Calculated properties

With DFT-LDA, we obtain for PtAl4Si [P4/mmm] a cell volume per atom of 17.0 Å3/atom.

Calculations on Lu3Sc3Al2N [Fmm2] with DFT (PBEsol) yield a cell volume per atom of 20.2 Å3/atom.

Calculations on CsAgS$_{3}$ [C2/c, No. 15] with DFT (r2SCAN) yield a cell volume per atom of 28.6 Å3/atom.

With DFT (PBEsol), we obtain for La$_{3}$Ni$_{2}$N$_{3}$P$_{2}$ [I4/mmm, No. 139] a cell volume per atom of 15.1 Å3/atom.

With DFT (r2SCAN), we obtain for In$_{2}$RuAlO$_{6}$ [R$\bar{3}$, No. 148] a cell volume per atom of 10.9 Å3/atom.

With DFT (PBEsol), we obtain for Sc3Ru2Ga [P4/mmm] (-1% biaxial strain in the (001) plane) a cell volume per atom of 16.5 Å3/atom.

With MACE-MPA-0+D3(BJ) (machine-learned potential), we obtain for SrBi$_{2}$O$_{6}$ [P$\bar{3}$1m, No. 162] a cell volume per atom of 16.3 Å3/atom. In experiments on it, the volume is 15.77 Å³/atom (diffraction).

Calculations on ZrSnPt$_{2}$Se$_{8}$ [P1, No. 1] with rev-vdW-DF2 yield a cell volume per atom of 23.7 Å3/atom.

Calculations on HfZr$_{3}$Ti$_{4}$Ge$_{4}$ [Amm2, No. 38] (-2.4% isotropic strain within the (010) plane) with DFT (PBEsol) yield a cell volume per atom of 16.9 Å3/atom.

Calculations on CrCo$_{3}$ [Pmmn, No. 59] with MACE-MPA-0 (machine-learned potential) yield a cell volume per atom of 10.7 Å3/atom.

With DFT (r2SCAN), we obtain for AuVS2 [R-3m] (at 5 GPa) a cell volume per atom of 16.3 Å3/atom. In experiments on AuVS2 (P63/mmc) at ambient pressure, the volume is 16.49 Å³/atom (diffraction).

With MS-PBEl, we obtain for V$_{2}$InC [P6$_{3}$/mmc, No. 194] a cell volume per atom of 13.3 Å3/atom.

Calculations on C8H7ClO2Ru [P-1] (+3% biaxial strain in the (001) plane) with PET-MAD-S 1.6+D3(BJ) (machine-learned potential) yield a cell volume per atom of 11.9 Å3/atom.

Calculations on ScSi2 [C2/m] with DFT (r2SCAN) yield a cell volume per atom of 18.1 Å3/atom. When ScSi2 (P6/mmm) is measured, the volume is 15.02 Å³/atom (diffraction).

Calculations on Hf$_{2}$SC MAX phase with DFT (PBEsol) yield a cell volume per atom of 14.4 Å3/atom.

Calculations on Ta$_{2}$NbAl$_{5}$ [I4/mmm, No. 139] with optB88-vdW yield a cell volume per atom of 16.7 Å3/atom.

With rVV10, we obtain for C14H12O8S4 [P-1] (+3.6% uniaxial strain along [100]) (remark: doubtful: the cell isn't fully relaxed) a cell volume per atom of 11.1 Å3/atom. Measurements on unstrained C14H12O8S4 (P-1) find a volume of 11.43 Å³/atom (100 K, diffraction).

Calculations on Zn$_{2}$La$_{3}$YO$_{8}$ [Amm2, No. 38] with DFT (PBEsol) yield a cell volume per atom of 13.2 Å3/atom.

Calculations on C10H10Br2N2 [P-1] (at 2 GPa) with HSE06+D3(BJ) yield a cell volume per atom of 10.3 Å3/atom.

With DFT (PBEsol), we obtain for Rb2CdGe [Cmcm] a cell volume per atom of 36.1 Å3/atom.

With r²SCAN+D3(BJ), we obtain for SnH3BrClF [Pnma] a cell volume per atom of 21.2 Å3/atom.

With r²SCAN+D3(BJ), we obtain for Al2SeS [Cm] (remark: doubtful) a cell volume per atom of 24.2 Å3/atom.

With PET-OMat-S (machine-learned potential), we obtain for NiCu$_{2}$ [C2/m, No. 12] (P = 16 GPa) a cell volume per atom of 10.5 Å3/atom.

Calculations on Sr2WTiO6 [C2/m] with r²SCAN+rVV10 yield a cell volume per atom of 12.2 Å3/atom.